{"formula": "LaRhPtSi2", "sg": "P4/nmm", "xc": "BLYP", "electronic density of states near the Fermi level (within about 0.2 eV) [states/eV per atom]": 0.414}
{"formula": "Ti4CoHg3", "sg": "P4/mmm", "xc": "DFT-r2SCAN", "remark": "doubtful: the cell is unstable against strain in DFT", "bulk modulus K [GPa]": 121}
{"formula": "SrMg2SnGe", "sg": "I4mm", "xc": "DFT-PBEsol", "ΔE_f [eV per atom]": -0.47}
{"formula": "ordered Rb2Zn0.5Cd0.5Ge0.5Sn0.5", "sg": "Cm", "case": "Cm site ordering, fraction of unlike pairs = 67%", "xc": "DFT-PBEsol", "ΔE_f [eV per atom]": -0.13}
{"formula": "Ta3Au5", "sg": "P4/mmm", "xc": "SevenNet-0 (machine-learned potential)", "bulk modulus K [GPa]": 198}
{"formula": "MgZrF6", "sg": "P4/mmm", "case": "ε_biax = +2.4% in the (001) plane", "xc": "SevenNet-0 (machine-learned potential)", "atomic volume [Å3/atom]": 17.9}
{"formula": "Ba2SnTiO6", "sg": "Fm-3m", "case": "-1.5% [110] uniaxial strain", "xc": "DFT-r2SCAN", "calculated minimum vertical band gap [eV]": 3.476}
{"formula": "CsCuC2", "sg": "P4/mmm", "xc": "r2SCAN+D3(BJ)", "atomic volume [Å3/atom]": 27.8}
{"formula": "FeMnPt4Ni4", "sg": "P4mm", "xc": "rMS-RPBEl", "remark": "not the ground state", "electronic density of states near the Fermi level (within about 0.2 eV) [states/eV per atom]": 0.833, "spin polarization near the Fermi level [%]": -47.16, "largest local spin magnetic moment μ_spin [μB]": 3.894}
{"formula": "Hf3Pt2NiAl3", "sg": "P-62m", "case": "under uniaxial strain of +2.4% in the [0001] direction, other dimensions fixed", "xc": "HSEsol", "electronic density of states near the Fermi level (within about 0.2 eV) [states/eV per atom]": 0.258}
{"formula": "NiAlCl6", "sg": "C2/m", "case": "ε_biax = +1.5% in the (100) plane", "xc": "PBEsol+SOC", "total magnetic moment per atom [μB per atom]": 0.12}
{"formula": "MgIn2S4", "sg": "P63mc", "case": "+1% uniaxial strain along [1-100]", "xc": "SevenNet-l3i5+D3(BJ) (machine-learned potential)", "atomic volume [Å3/atom]": 23.4, "observed": "unstrained MgIn2S4 (Fd-3m): volume = 21.80 Å³/atom (diffraction)"}
{"formula": "CaCrBr6", "sg": "R-3", "xc": "HSE12s", "total magnetic moment per atom [μB per atom]": 0.25}
{"formula": "Cd3Be2Se4Te", "sg": "R3m", "xc": "DFT-r2SCAN", "electron band mass [m_e]": 0.14}
{"formula": "RbZn2Br5", "sg": "C2", "case": "lattice fixed to that of RbZn2I5", "xc": "SOGGA", "electron band mass [m_e]": 0.41}
{"formula": "ordered PbZnS0.5Se1.5", "sg": "R3m", "xc": "DFT-HSE06", "calculated minimum vertical band gap [eV]": 1.721}